Computed values

Q: What does HSE06+D3 give for Ge1 S8 Sb2 Sc2 (space group C2/m)?
A: The calculated least direct gap is 0.92 eV, the calculated band gap with spin-orbit coupling is 0.88 eV, the density is 3.64 g/cm³ and the energy above competing phases is 104 meV/atom.

Q: What does r2SCAN+rVV10 give for IrSF (space group C2/m)?
A: The calculated least direct gap is 1.18 eV.

Q: What does r2SCANh give for MgSO3·5H2O (space group P1)?
A: The calculated least direct gap is 6.38 eV, the density is 1.94 g/cm³ and the energy above competing phases is 37 meV/atom.

Task: estimate the r2SCAN result for Ir1 O6 Y1 Zr1 (space group Pc).
Answer: calculated least direct gap 0.56 eV

Q: What does r2SCAN+rVV10 give for C1 Cl6 Ho1 (space group P-1) (remark: 4f levels left out)?
A: The calculated least direct gap is 4.02 eV.

Task: estimate the HSE06 result for SiO2 (silicon(IV) oxide) (space group Cmc21).
Answer: calculated least direct gap 7.71 eV
In experiments on SiO2 (P42/mnm), the optical gap is 8.75 eV (single crystal, 290 K, optical absorption threshold).

Task: estimate the r2SCAN result for Be2GaAl5Si2N10 (space group P21).
Answer: calculated least direct gap 5.18 eV

Task: estimate the HSEsol result for Al1 Li1 Se4 Ti1 (space group I-4).
Answer: calculated least direct gap 2.76 eV, calculated band gap with spin-orbit coupling 2.31 eV, density 3.76 g/cm³ and energy above competing phases 165 meV/atom

Q: What does HSE06 give for S4 Sc2 Zn1 (space group Imma)?
A: The calculated least direct gap is 2.09 eV.
In experiments on S4 Sc2 Zn1 (Fd-3m), the band gap is 2.07 eV (powder, diffuse reflectance).

Q: What does HSE06 give for Li4Si3(BF4)4F12 (space group I-43m)?
A: The calculated least direct gap is 9.64 eV.

Q: What does r2SCAN give for NaF (sodium fluoride) (space group P63/mmc)?
A: The calculated least direct gap is 6.38 eV.
In experiments on NaF (Fm-3m), the band gap is 11.5 eV.

Task: estimate the r2SCAN+U+rVV10 result for CuO (copper monoxide) (space group R-3c).
Answer: calculated least direct gap 1.38 eV

Q: What does r2SCAN+U give for Hf2 O5 Ti1 (space group C2/m)?
A: The calculated least direct gap is 1.48 eV.

Task: estimate the HSE06 result for Br1 Cr1 Po1 (space group P21/m).
Answer: calculated least direct gap 1.22 eV

Task: estimate the HSE06 result for Cu1 O5 Sr4 (space group Cmcm).
Answer: calculated least direct gap 3.65 eV and density 5.10 g/cm³

Q: What does HSEsol give for K2 Na6 Rb1 Sb3 (space group P-3m1)?
A: The calculated least direct gap is 1.42 eV, the calculated band gap with spin-orbit coupling is 1.23 eV, the density is 3.23 g/cm³ and the energy above competing phases is 2 meV/atom.

Q: What does HSE06 give for RbSrBr3 (space group Pnma)?
A: The calculated least direct gap is 5.73 eV.

Q: What does r2SCAN+U give for Cr2 Ho5 O12 (space group C2) (remark: 4f levels left out)?
A: The calculated least direct gap is 0.66 eV.

Task: estimate the r2SCAN+U result for In1 Mn2 O6 U1 (space group R3).
Answer: calculated least direct gap 1.68 eV

Q: What does HSE06 give for Al2 As4 Ca3 (space group C2/c)?
A: The calculated least direct gap is 1.69 eV.

Task: estimate the HSE06 result for Au2 Cs2 Sn1 (space group I-42d).
Answer: calculated least direct gap 0.92 eV and calculated band gap with spin-orbit coupling 0.84 eV

Q: What does HSE06 give for pseudowollastonite-type barium metagermanate (space group C2/c)?
A: The calculated least direct gap is 5.47 eV, the density is 4.67 g/cm³ and the energy above competing phases is -57 meV/atom.
In the lab, BaGeO3 (hexagonal) shows a density of 4.73 g/cm³.

Task: estimate the HSE06 result for La2 Mo1 O6 (space group P-3).
Answer: calculated least direct gap 3.73 eV and calculated band gap with spin-orbit coupling 3.41 eV
Experiment gives La2 Mo1 O6 (I-42m) a band gap of 3.65 eV (powder, absorption edge from reflection spectrum).

Task: estimate the HSE06 result for Fe2TiO5 (iron(III) titanate) (space group Cc).
Answer: calculated least direct gap 3.46 eV, density 4.84 g/cm³ and energy above competing phases 65 meV/atom
When Fe2TiO5 (pseudobrookite, Cmcm) is measured, the density is 4.36 g/cm³. When Fe2TiO5 (alloy, Cmcm) is measured, the smallest direct gap is 2.16 eV (diffuse reflectance).

Task: estimate the HSE06 result for Hg1 S4 Y2 (space group I-4m2).
Answer: calculated least direct gap 1.56 eV

Task: estimate the HSE06 result for Nb1 O6 Rb1 Sn1 Sr1 (space group F-43m).
Answer: calculated least direct gap 4.96 eV and calculated band gap with spin-orbit coupling 4.92 eV

Q: What does HSE06 give for Cs2 Mn3 S4 (space group Ibam)?
A: The calculated least direct gap is 3.59 eV.

Q: What does r2SCAN give for La2Mg3N4 (space group P21/m)?
A: The calculated least direct gap is 1.72 eV.

Task: estimate the HSE06 result for Mg1 N3 Sc1 Zr1 (space group R3m).
Answer: calculated least direct gap 3.31 eV and calculated band gap with spin-orbit coupling 2.46 eV

Task: estimate the HSE06 result for P2 S6 Ti1 (space group Fdd2).
Answer: calculated least direct gap 2.41 eV

Task: estimate the HSE06 result for Cd2 Fe2 S10 Zn5 (space group P-4).
Answer: calculated least direct gap 1.95 eV

Q: What does r2SCAN+rVV10 give for Bi1 La1 Pd1 S5 (space group Pmmn)?
A: The calculated least direct gap is 0.12 eV.